{"formula": "B4 zinc monoxide", "xc": "LDA", "average volume per atom [Å3/atom]": 11.4, "observed": "volume = 11.90 Å³/atom (298 K, diffraction)"}
{"formula": "Heusler NbCo2Sn", "xc": "LDA", "average volume per atom [Å3/atom]": 13.7, "observed": "volume = 14.56 Å³/atom (diffraction)"}
{"formula": "Co4CuSe8", "sg": "F-43m", "case": "+1% biaxial strain in the (111) plane", "xc": "PET-OMat-S (machine-learned potential)", "average volume per atom [Å3/atom]": 19.2}
{"formula": "LaCuAg3Si2", "sg": "Amm2", "xc": "vdW-DF-C09", "D(E) averaged from about 0.2 eV below to about 0.2 eV above E_F [states/eV per atom]": 0.321}
{"formula": "Sc2Y2GaSb5", "sg": "R-3m", "xc": "LDA", "D(E) averaged from about 0.2 eV below to about 0.2 eV above E_F [states/eV per atom]": 0.542}
{"formula": "CdBAsO5", "sg": "P3121, trigonal", "xc": "PBEsol", "average electron effective mass [mₑ]": 0.32}
{"formula": "BaLa2SnO6", "sg": "P4/mmm, tetragonal", "xc": "r2SCAN", "D(E) averaged from about 0.2 eV below to about 0.2 eV above E_F [states/eV per atom]": 0.607}
{"formula": "MgCu2SiS4", "sg": "Pmn21, orthorhombic", "case": "+1% biaxial strain in (001), no Poisson relaxation", "xc": "HSE06", "theoretical energy gap [eV]": 3.01, "observed": "unstrained MgCu2SiS4 (Pmn21): band gap = 3.2 eV (powder, UV/Vis/NIR diffuse reflectance)"}